First-principles data

At the r2SCAN+rVV10 level, W$_2$S$_3$Se [Pmm2] (-1% axial strain in the [001] direction) shows a calculated band gap E$_g$ of 0.97 eV.
According to WC, CoNi2Al2 [I4/mmm] has an electronic density of states near the Fermi level (within about 0.2 eV) of 0.527 states/eV per atom.
At the r2SCAN+rVV10 level, the iron cobalt boride Fe$_3$CoB$_4$ [C222$_1$] shows a total magnetic moment per atom of 0.60 μ_B/atom.
At the hybrid DFT (HSE06) level, the barium strontium titanium oxide BaSr$_2$Ti$_3$O$_9$ [P-3m1] (+2.25% biaxial strain parallel to (0001)) shows a calculated E$_g$ (direct) of 3.223 eV.
At the Stillinger-Weber (force field) level, wurtzite CdSe [P63mc] (+1% uniaxial strain along [0001], other dimensions held) shows an energy difference ΔE with respect to the unstrained lattice of 0.864 meV/atom and a uniaxial stress (tension positive) of 0.997 GPa.
At the PBE+D3(BJ)+U level, SrEu [Cmmm] (+3% shear strain between [010] and [001]) shows an electronic density of states near the Fermi level (within about 0.4 eV) of 1.079 states/eV per atom and a largest local magnetic moment (spin contribution) of 6.837 μ_B.
According to r2SCAN+D3(BJ), WSeTe [P-6m2] (-0.75% biaxial strain in the (0001) plane) has a volume of 22.6 Å^3/atom.
At the GW (G₀W₀@PBEsol) level, Sc$_3$BN$_4$ [P3m1] shows a calculated band gap E$_g$ of 2.86 eV.
According to r2SCAN+rVV10, SnHfSrPbO$_6$ [Pmmm] has a calculated band gap E$_g$ of 3.92 eV.
According to SevenNet-0+D3(BJ) (machine-learned potential), Ca2NH [P-3m1] (on the lattice of Ca2NF) has a G$_H$ of 31.10 GPa, an aggregate Young's modulus Y (VRH) of 78.41 GPa, a second-order elastic constant C$_{11}$ of 120.6 GPa, a second-order elastic constant C$_{12}$ of 41.24 GPa, a second-order elastic constant C$_{13}$ of 17.00 GPa and a second-order elastic constant C$_{33}$ of 104.8 GPa.
According to DFT-PBEsol, karrooite (magnesium dititanate) [Cmcm] has a length of lattice vector a of 3.728 Å, a cell parameter along the b axis of 9.715 Å, a length of lattice vector c of 9.991 Å, a ρ of 3.672 g/cc, a mean nearest-neighbour (NN) spacing of 1.887 Å and a minimum first-shell distance around O of 1.806 Å. As measured, MgTi2O5 (Cmcm) has a = 3.745, b = 9.728, c = 9.99 Å (diffraction, on the paper's own axes) and a density of 3.58 g/cm³.
At the PET-OMat-S (machine-learned potential) level, tetragonal strontium magnesium tungstate (+0.8% axial strain in the [001] direction) shows an energy difference ΔE with respect to the unstrained lattice of 0.412 meV/atom and a uniaxial stress (tension positive) of 1.292 GPa.
At the PBEsol+D3 level, In$_4$Se$_3$S [P3m1] (remark: doubtful: the gap is so narrow that the bands may be inverted) shows a directionally averaged hole effective mass (harmonic mean) of 0.088 m0.
According to DFT-PBE, MgZn6O7 [Cm] has a volume of 12.4 Å^3/atom.
According to DFT-PBE, the rhodium iridium oxide RhIrO$_4$ [Cmmm] (-1% biaxial strain parallel to (100)) has a length of lattice vector a of 6.420 Å, a cell parameter along the b axis of 6.380 Å, a length of lattice vector c of 3.120 Å, a ρ of 9.332 g/cc, a mean nearest-neighbour (NN) spacing of 1.962 Å and a minimum first-shell distance around Ir of 1.956 Å.
According to PET-OMat-S (machine-learned potential), Cd2WGeO6 [R3] has a G$_H$ of 31.63 GPa, an aggregate Young's modulus Y (VRH) of 84.96 GPa, a second-order elastic constant C$_{11}$ of 160.4 GPa, a second-order elastic constant C$_{12}$ of 87.14 GPa, a second-order elastic constant C$_{13}$ of 64.75 GPa and a second-order elastic constant C$_{33}$ of 97.37 GPa.
At the DFT-PBE level, platinum monosilicide [P6$_3$mc] shows a longitudinal wave velocity of the polycrystalline aggregate of 3.466 km s⁻¹, a transverse elastic wave velocity in the polycrystal of 1.010 km s⁻¹ and a θ$_D$^el of 127.3 K.
According to DFT-PBEsol, the yttrium indium nitride YInN$_2$ [P4/mmm] (remark: without LO-TO splitting) has a highest-frequency Γ mode without LO–TO splitting of 462 cm⁻¹.
At the DFT (r2SCAN) level, the potassium vanadium sulfide KVS$_2$ [R3m] (at the lattice parameters of KVSe$_2$) shows a largest local magnetic moment (spin contribution) of 1.930 μ_B.
According to hybrid DFT (HSE06), the tantalum vanadium oxide Ta$_3$VO$_{10}$ [Pm] has a calculated E$_g$ (direct) of 3.078 eV.
At the DFT-PBEsol level, B1 sodium iodide (-4.5% strain along [111], no Poisson relaxation) shows an electron effective mass m* of 0.25 m0.
At the DFT-PBE level, TiSiCSn [R3m] shows a total magnetic moment per atom of 0.09 μ_B/atom.
At the DFT-PBEsol level, Ga$_3$InP$_3$Sb [Pmm2] shows an electronic density of states near the Fermi level (within about 0.2 eV) of 0.024 states/eV per atom.
At the SevenNet-l3i5 (machine-learned potential) level, the Au-Cu-Sn compound AuCu$_5$Sn$_6$ [P-3m1] shows an incompressibility of 74 GPa.
According to DFT-PBEsol, TaBiPbSrO$_6$ [Amm2] (Amm2 ordering, 0% unlike pairs) has an energy relative to the Amm2 ordering with 100% unlike pairs of -4.321 meV/atom.
According to PET-OMAD-S (machine-learned potential), Mg3Zn4S2Se5 [R3m] (+1.12% shear strain between [1-100] and [0001]) has an energy difference ΔE with respect to the unstrained lattice of 0.161 meV/atom and a shear stress component of 0.195 GPa.
According to PBE+U, TlGeVO$_5$ [C2/c] has an enthalpy of formation of -1.93 eV per atom.
According to PBE+U, the Mg-Eu-Tl compound MgEuTl [Pnma] has a largest local magnetic moment (spin contribution) of 6.770 μ_B.
At the DFT-PBE level, the copper tin antimonide Cu$_6$SnSb [Pmm2] (+1.5% axial strain in the [001] direction) shows a length of lattice vector a of 4.307 Å, a cell parameter along the b axis of 5.557 Å, a length of lattice vector c of 4.994 Å, a ρ of 8.639 g/cc, a mean nearest-neighbour (NN) spacing of 2.653 Å and a minimum first-shell distance around Cu of 2.610 Å.
At the DFT (LDA) level, MnP-type PtGe [Pnma] (remark: doubtful: it includes the strain energy of another functional's geometry) shows an enthalpy of formation of -0.50 eV per atom. Experimentally, PtGe (Pnma) has a formation enthalpy of -91 kJ/mol (by direct synthesis calorimetry).
According to DFT-PBEsol, the cobalt nickel silicide CoNiSi$_4$ [R-3m] (+1.5% axial strain in the [0001] direction) has an electronic density of states near the Fermi level (within about 0.2 eV) of 0.182 states/eV per atom, an energy difference ΔE with respect to the unstrained lattice of 2.497 meV/atom and a uniaxial stress (tension positive) of 4.234 GPa.
At the DFT (LDA) level, carbon dioxide [P6$_2$22] shows a volume of 7.9 Å^3/atom. Experiment gives CO2 (Pa-3) a volume of 14.82 Å³/atom (150 K, diffraction).